1. TiSiO$_4$ (titanium orthosilicate) in Cmmm: GW (G0W0 from PBE) calculated lowest direct bandgap 2.707 eV
2. LiBiO3 in R-3c, at 4 GPa: HSE06+D3(BJ) calculated lowest direct bandgap 1.955 eV [measured: LiBiO3 (Pccn) at ambient pressure: optical gap = 1.7 eV (diffuse reflectance)]
3. YLuTa$_2$O$_8$ in P2: GGA-PBEsol calculated lowest direct bandgap 4.330 eV
4. ScGaO3 in R3c, on the lattice of ScAlO3: HSE06 calculated lowest direct bandgap 6.694 eV
5. CdSiO$_3$ (cadmium metasilicate) in Pmn2$_1$, under 2 GPa: HSE06 calculated lowest direct bandgap 3.426 eV [measured: CdSiO3 (P21/c) at ambient pressure: band gap = 5.1 eV (powder, 10 K, synchrotron UV-VUV luminescence excitation edge)]
6. Hg$_2$CdTe$_3$ in C2, biaxially strained by +2.4% in the (001) plane, cell otherwise fixed: HSE06@PBE calculated lowest direct bandgap 1.295 eV
7. h-BN in P63/mmc, -2% biaxial strain in the (0001) plane: HSE06@PBE calculated lowest direct bandgap 5.031 eV [measured: BN (hexagonal (layered), P63/mmc): smallest direct gap = 6.42 eV (film, 300 K, photocurrent excitation spectroscopy)]
8. Al$_2$B$_3$N$_3$P$_2$ in Cm, under 5 GPa: HSE03 calculated lowest direct bandgap 2.140 eV
9. LiBiO$_2$ in R$\bar{3}$m: HSE06@PBE calculated lowest direct bandgap 2.486 eV
10. Zn$_2$YLaCs$_2$Te$_6$ in No. 12, +2% uniaxial deformation along [001]: HSE06 calculated lowest direct bandgap 2.291 eV
11. CoAl$_2$O$_4$ (cobalt aluminate) in Fd$\bar{3}$m, biaxially strained by +3.6% in the (001) plane, cell otherwise fixed: HSE06 calculated lowest direct bandgap 5.113 eV, highest spin magnetic moment among all atomic sites 2.545 μB [measured: CoAl2O4 (Fd-3m): band gap = 3.9 eV (powder, nanostructure, diffuse reflectance); unstrained CoAl2O4 (spinel, Fd-3m): ordered moment = 1.9 μB (for Co, collinear, along [001])]
12. AlB3N4 in Imm2: HSE06 calculated lowest direct bandgap 4.424 eV
13. InGa$_3$Te$_4$ in P3m1: HSE06@PBE calculated lowest direct bandgap 1.023 eV
14. B$_2$NP in P3m1, (11$\bar{2}$0) biaxial strain, ε = +1%: LDA calculated lowest direct bandgap 0.852 eV
15. Cu$_2$GaAlSe$_4$ in I$\bar{4}$, -1.5% strain applied along the [001] axis: LDA calculated lowest direct bandgap 0.231 eV
16. matlockite-type SrFCl in P4/nmm: r²SCAN calculated lowest direct bandgap 6.509 eV
17. KCuHgI$_4$ in P222: HSEsol calculated lowest direct bandgap 2.051 eV
18. GeS$_2$ (germanium disulfide), nanosheet, -0.8% equibiaxial in-plane strain: HSE06 calculated lowest direct bandgap 2.823 eV
19. HT-clinoenstatite magnesium metasilicate, (001) biaxial strain, ε = -3%: PW91 calculated lowest direct bandgap 4.844 eV [measured: unstrained MgSiO3 (enstatite, Pbca): band gap = 8.8 eV (300 K, normal-incidence specular reflectance)]
20. InY$_2$AlN$_4$ in P3m1, (0001) biaxial strain, ε = +0.5%: HSE06@PBE calculated lowest direct bandgap 2.067 eV
21. BAlNAs in Pmc21: HSE06@PBE calculated lowest direct bandgap 1.040 eV
22. rhombohedral potassium hexafluoroarsenate, -1.5% strain applied along the [11$\bar{2}$0] axis: mBJ calculated lowest direct bandgap 7.924 eV
23. LuOBiS$_2$ in P4/nmm, constrained to the LaOBiS$_2$ lattice: HSE06 calculated lowest direct bandgap 1.309 eV
24. HfSiN$_2$O in P2$_1$: r²SCAN calculated lowest direct bandgap 4.231 eV